* face-centered cubic gold: EAM (force field) cell volume per atom 17.9 A^3/atom [observed: volume 16.88 Å³/atom (293 K, diffraction)]
* Li2In2Ta3NbN8 in C222: PBEsol cell volume per atom 10.5 A^3/atom
* galena (PbS) in Fm-3m: PBE cell volume per atom 27.1 A^3/atom [observed: volume 26.06 Å³/atom (250 K, diffraction)]
* hafnium zirconium selenide Hf2ZrSe6 in C2/m: PBE+D3(BJ) cell volume per atom 24.3 A^3/atom
* anatase hafnium oxide: r2SCAN cell volume per atom 13.8 A^3/atom [observed: HfO2 (P21/c): volume 11.53 Å³/atom (diffraction)]
* PtPdGeSi in Pmc21: PBEsol cell volume per atom 15.3 A^3/atom
* CoPd intermetallic in R-3m: EAM (force field) cell volume per atom 13.2 A^3/atom
* magnesium lead oxide MgPbO2 in P4mm: LDA cell volume per atom 16.4 A^3/atom
* GeSi2N4 in P21/m: PET-MAD-S 1.6+D3(BJ) (machine-learned potential) cell volume per atom 10.9 A^3/atom
* iridium cobalt silicide IrCoSi2 in P21: PET-OMAD-S (machine-learned potential) cell volume per atom 12.0 A^3/atom
* Hg2In intermetallic in I4/mmm: PBE+D3 cell volume per atom 26.2 A^3/atom
* ordered Al0.5Ga0.5Sb in P-4m2: r2SCAN cell volume per atom 29.2 A^3/atom
* WMoS2Te2 in Cm: PET-OMAD-S+D3(BJ) (machine-learned potential) cell volume per atom 19.3 A^3/atom
* ZrSn2GeO8 in I-4: MACE-MPA-0+D3(BJ) (machine-learned potential) cell volume per atom 11.1 A^3/atom
* Si5CGe4 in R3m: MACE-MPA-0 (machine-learned potential) cell volume per atom 19.6 A^3/atom
* Cs2Ge2I3Br3 in Cm: LDA cell volume per atom 35.2 A^3/atom